{"formula": "Li3Fe2O5", "sg": "C2/m", "xc": "r²SCAN+U", "mean atomic volume [Å³ per atom]": 8.7}
{"formula": "Zr5Pb3Bi", "sg": "P63/mcm", "case": "no spin", "xc": "r2SCAN meta-GGA", "mean atomic volume [Å³ per atom]": 23.5}
{"formula": "K2Pt3Si2S8", "sg": "C2/m", "xc": "r²SCAN+rVV10", "mean atomic volume [Å³ per atom]": 24.3}
{"formula": "W3B", "sg": "Pnma, #62", "xc": "DFT (PBE)", "mean atomic volume [Å³ per atom]": 13.5}
{"formula": "LiPr2IrO6", "sg": "P2_1/c, #14", "xc": "r2SCAN meta-GGA", "mean atomic volume [Å³ per atom]": 12.2, "observed": "volume = 12.08 Å³/atom (diffraction)"}
{"formula": "silver(I) iodide (AgI)", "sg": "P-3m1, #164", "xc": "r²SCAN+D4", "mean atomic volume [Å³ per atom]": 32.5, "observed": "AgI (P6mm): volume = 34.45 Å³/atom (diffraction)"}
{"formula": "LiSrGaN2", "sg": "P2_1/c, #14", "xc": "HSEsol", "mean atomic volume [Å³ per atom]": 12.7, "observed": "LiSrGaN2 (C2/m): volume = 13.00 Å³/atom (diffraction)"}
{"formula": "LaSbOSe2", "sg": "P2_1/m, #11", "xc": "HSE06 hybrid DFT", "mean atomic volume [Å³ per atom]": 25.0}
{"formula": "La2GdN3", "sg": "P-3m1, #164", "xc": "r2SCAN meta-GGA", "mean atomic volume [Å³ per atom]": 17.5}
{"formula": "ZrWC2", "sg": "R-3m, #166", "case": "ISPIN = 1", "xc": "DFT (PBE)", "mean atomic volume [Å³ per atom]": 11.5}
{"formula": "Rb5Co2F12", "sg": "P4/m", "xc": "r²SCAN+U", "mean atomic volume [Å³ per atom]": 18.0}
{"formula": "TmAu", "sg": "Cmcm, #63", "xc": "DFT (PBE)", "mean atomic volume [Å³ per atom]": 23.1, "observed": "TmAu (Pm-3m): volume = 21.73 Å³/atom (diffraction)"}
{"formula": "AgBaN", "sg": "P4_2/mmc, #131", "xc": "HSE06 hybrid DFT", "mean atomic volume [Å³ per atom]": 22.3}
{"formula": "K2CuO3", "sg": "Cmcm, #63", "xc": "r2SCAN meta-GGA", "mean atomic volume [Å³ per atom]": 17.7}
{"formula": "YAuCl6", "sg": "C2", "xc": "r²SCAN+rVV10", "mean atomic volume [Å³ per atom]": 28.2}
{"formula": "GdTl8Ge", "sg": "Cmcm, #63", "xc": "r2SCAN meta-GGA", "mean atomic volume [Å³ per atom]": 28.7}
{"formula": "Li2EuIrIn2", "sg": "Cmcm, #63", "xc": "r2SCAN meta-GGA", "mean atomic volume [Å³ per atom]": 23.7}
{"formula": "CaMnF5", "sg": "C2/c, #15", "xc": "r²SCAN+U", "mean atomic volume [Å³ per atom]": 14.5, "observed": "CaMnF5 (P2/c): volume = 14.28 Å³/atom (293 K, diffraction)"}
{"formula": "NaPt4As2", "sg": "P4_2/mnm, #136", "xc": "r2SCAN meta-GGA", "mean atomic volume [Å³ per atom]": 17.3}
{"formula": "YCd", "sg": "Cmcm", "xc": "r2SCAN meta-GGA", "mean atomic volume [Å³ per atom]": 26.8, "observed": "YCd (Pm-3m): volume = 25.72 Å³/atom (diffraction)"}
{"formula": "potassium hexafluorotitanate(IV) (K2TiF6)", "sg": "P-3m1, #164", "xc": "HSE06 hybrid DFT", "mean atomic volume [Å³ per atom]": 15.1, "observed": "volume = 14.63 Å³/atom (diffraction)"}
{"formula": "Ba2ZnAlSi2", "sg": "P-6m2, #187", "xc": "r2SCAN meta-GGA", "mean atomic volume [Å³ per atom]": 27.4}
{"formula": "CsMnAs", "sg": "P4/nmm, #129", "xc": "r2SCAN meta-GGA", "mean atomic volume [Å³ per atom]": 29.4}
{"formula": "Cs2Pb3S4", "sg": "C2/c", "xc": "r²SCAN+rVV10", "mean atomic volume [Å³ per atom]": 32.9}
{"formula": "MnOsSi", "sg": "Pnma, #62", "xc": "r2SCAN meta-GGA", "mean atomic volume [Å³ per atom]": 14.2}
{"formula": "Th3USb5", "sg": "P6_3/mcm, #193", "xc": "r²SCAN+rVV10", "mean atomic volume [Å³ per atom]": 28.1}
{"formula": "CsPbO(CO3)", "sg": "Pm, #6", "xc": "r2SCAN meta-GGA", "mean atomic volume [Å³ per atom]": 17.6}
{"formula": "Ba2ReTcO6", "sg": "Fm-3m", "xc": "r2SCAN meta-GGA", "mean atomic volume [Å³ per atom]": 13.2}
{"formula": "KPt2Sn2", "sg": "R-3m, #166", "xc": "rev-vdW-DF2", "mean atomic volume [Å³ per atom]": 27.7}
{"formula": "Mo3Si2O13", "sg": "P1, #1", "xc": "r2SCAN meta-GGA", "mean atomic volume [Å³ per atom]": 14.2}
{"formula": "tungsten oxytrichloride (WOCl3)", "sg": "P-1, #2", "xc": "r²SCAN+rVV10", "mean atomic volume [Å³ per atom]": 21.9}
{"formula": "LaMn3Cr4O12", "sg": "Im-3, #204", "xc": "r²SCAN+U", "mean atomic volume [Å³ per atom]": 10.2}